formula, symmetry, case, method, remark, result, measured
lanthanum scandate, P3m1, -, mBJ, doubtful, electron effective mass 1.47 m_e, -
SnSi7, P3m1, -, BLYP, -, density of states within about 0.2 eV of the Fermi level 0.073 states/eV per atom, -
RbMg4YAs4, P2/m, -, MACE-MPA-0 (machine-learned potential), -, bulk modulus 49 GPa, -
GeZrO3, Amm2, on the lattice of GeSnO3, PW91, -, hole mass (harmonic mean over directions) 0.790 m_e, -
ZrTiSi2, P2_1/m, -, GGA-PBEsol, -, lattice constant a 5.138 Å; lattice constant b 3.695 Å; lattice constant c 6.734 Å; density 5.074 g/cm³; mean distance to the nearest neighbour 2.529 Å; β of the conventional cell 91.25 °, -
CaCH2S3Cl, C2/m, -, r²SCAN, doubtful: it includes the strain energy of another functional's geometry, formation energy -0.74 eV/atom, -
SnPtSe4, P-3m1, biaxially strained by -1% in the (0001) plane, rVV10, -, lattice constant a 3.844 Å; lattice constant c 11.31 Å; density 7.222 g/cm³; mean distance to the nearest neighbour 2.669 Å; shortest distance from Pt to its first shell of neighbours 2.575 Å; longest distance from Pt to its first shell of neighbours 2.575 Å, -
Fe2CoNi, P4/mmm, biaxially strained by -2.25% in the (001) plane, GGA-PBE, -, volume 11.5 Å³/atom, -
BaSrZr2O6, Amm2, biaxially strained by +3% in the (010) plane, rigid-ion Morse (force field), doubtful, "energy relative to the unstrained cell 25.50 meV/atom; mean in-plane stress, positive in tension 8.879 GPa", -
KLaZr2O6, Pmm2, -, PBE0@PBE, -, calculated smallest direct gap 6.207 eV, -
InAlSb2, P3m1, -, LDA, -, bulk modulus 52 GPa, -
Te3SeO12, P4/m, -, r²SCAN, -, volume 12.2 Å³/atom, -
rutile NbO2, P42/mnm, -, MACE-MPA-0 (machine-learned potential), -, volume 12.2 Å³/atom, NbO2 (I41/a): volume = 11.69 Å³/atom (diffraction)
InSbSeTe2, Cm, -, HSE, -, calculated band gap 0.49 eV, -
NiSi3P4, I-42m, pressurized to 2 GPa, MACE-MPA-0 (machine-learned potential), without LO-TO splitting, highest zone-center phonon 412 cm-1, -
Y2Sc2AlInAs6, P2/m, -, r²SCAN, -, density of states within about 0.4 eV of the Fermi level 0.152 states/eV per atom, -